{"formula": "tetragonal La2AuZn", "sg": "P4/mmm", "case": "biaxial ε∥ = +1.6%, (001) plane", "xc": "PET-OMat-S (machine-learned potential)", "V/N [A^3/atom]": 27.1}
{"formula": "tetragonal MgLuIn3Al3", "sg": "P-4m2", "xc": "GGA-PBE", "theoretical E_gap [eV]": 0.00}
{"formula": "BaFe2HfO6", "sg": "P4/mmm", "xc": "GGA-PBEsol", "mean density of states in a window of roughly ±0.2 eV centred on EF [states/eV per atom]": 0.515, "spin polarisation in the vicinity of the Fermi level [%]": -54.22}
{"formula": "tetragonal AuCu3As2", "sg": "P-4m2", "xc": "WC", "formation energy per atom [eV/atom]": 0.14}
{"formula": "WS2", "case": "ultrathin sheet, under an in-plane biaxial strain of +3%", "xc": "MS2", "lowest zone-center optical phonon frequency (negative if imaginary) [cm⁻¹]": 293.6}
{"formula": "trigonal ordered TiS0.5Se1.5", "sg": "P-3m1", "case": "P-3m1-type order, 12% pairs of dissimilar atoms", "xc": "PBE+D3(BJ)", "formation energy per atom [eV/atom]": -1.20}
{"formula": "ZrVF6", "sg": "Fm-3m", "xc": "r2SCAN meta-GGA", "V/N [A^3/atom]": 16.9, "expt.": "volume 16.74 Å³/atom (diffraction)"}
{"formula": "tetragonal Ga3B2N5", "sg": "I-4m2", "case": "shear strain of +3% between the [001] and [110] directions", "xc": "DFT-LDA", "remark": "doubtful", "conduction-band effective mass [m_0]": 0.38}